Computed values

[anisotropic Eliashberg theory in r2SCAN] Sc4RuAl3 (space group Im-3m), spin-orbit: if heavy: superconducting transition temperature from anisotropic Eliashberg theory in r2SCAN, including any correction for spin-orbit coupling = 12.4 K
[HSE] Zn2GeSiP4 (space group I-4): magnetic moment = 0.00 μB per atom
[an independent-particle absorption spectrum (r2SCAN, shifted to HSE06's gap)] spinel MgSc2Se4 (space group Fd-3m), gap: HSE06, wavelength: 589, thickness: 500: calculated absorption onset offset E_onset − Eg = 0.41 eV, real part of the complex refractive index at 589 nm = 2.81, birefringence at a wavelength of 589 nm = 0.000
[Boltzmann transport at a constant relaxation time (r2SCAN's bands fitted to HSE06's, with spin-orbit coupling)] MgSnP2 (space group I-42d), temperature: 600, bands: hse06, doping: 21: n-type Seebeck coefficient S (CRTA, n = 10²¹ cm⁻³, T = 600 K) = -110 uV/K, electron conductivity effective mass at n = 10²¹ cm⁻³ and 600 K = 0.51 m₀, n-type Fermi surface complexity factor Nv*K* (10²¹ cm⁻³, 600 K) = 7.8, maximum n-type power factor at 600 K (τ = 10 fs) = 66.3 μW/(cm K²), doping-optimised n-type power factor along the most favourable axis at 600 K for a 10 fs scattering time = 73.7 μW/(cm K²), best-to-worst-axis S²σ ratio at 600 K, at the electron concentration that maximises the best-axis S²σ = 1.4
[r2SCAN+DMFT at 600 K with a fixed double counting] MnFeGa (space group P4/mmm), double counting: fixed, bands: r2scan, kelvin: 600, wavelength: 5000: band gap in the paramagnetic state (DMFT optics) = 0.0 eV, DMFT reflectance at 5000 nm = 83 %, absorption coefficient at a wavelength of 5000 nm from dynamical mean-field theory = 26.7 per μm, ratio of DMFT to DFT optical spectral weight up to 0.5 eV = 48 %, DMFT solar absorptance of a flat surface = 40.9 %, DMFT-calculated visible light transmission (VLT) through a 10 nm metal layer = 23 %
[HSE] Dy2Ti2O5S2 (space group I4/mmm) (remark: 4f levels left out): calculated E_gap = 1.88 eV
[r²SCAN] Ca2RhPtP2 (space group Pmc21): enthalpy of formation = -1.19 eV per atom
[r2SCAN, Reuss's bound at 300 K] chalcopyrite magnesium germanium phosphide: r2SCAN-calculated K_Reuss at 300 K = 69.2 GPa
[r²SCAN] Fe8Ga2Si (space group C2/m), (51-1)-oriented surface: work function φ = 4.70 eV
[r²SCAN] CuMnHfS4 (space group Imma), (011) surface: work function φ = 4.85 eV
[r²SCAN] Nb8TlC4 (space group C2/m): electron-phonon resistivity at 300 K = 66.1 μΩ·cm
[r²SCAN] chalcopyrite copper aluminum ditelluride: κ_lat along the a axis at 300 K from the phonon Boltzmann equation in r2SCAN = 9.80 W/(m·K), lattice thermal conductivity along the b axis at 300 K (BTE, r2SCAN) = 9.80 W/(m·K), c-axis κ_lat at 300 K from first-principles Boltzmann transport (r²SCAN) = 9.70 W/(m·K), κ-weighted median phonon MFP (r2SCAN, BTE, 300 K) = 149.8 nm, direction-averaged phonon thermal conductivity of the isotopically pure crystal at 300 K from the Boltzmann transport equation with r2SCAN = 10.00 W/(m·K), four-phonon contribution to the total scattering rate of heat-carrying phonons at 300 K (BTE, r2SCAN) = 16.0 %; vs experiment: thermal conductivity = 0.032 W/(cm K) (chalcopyrite), thermal conductivity = 5.6 W/(m K) (300 K, less the electrons' part)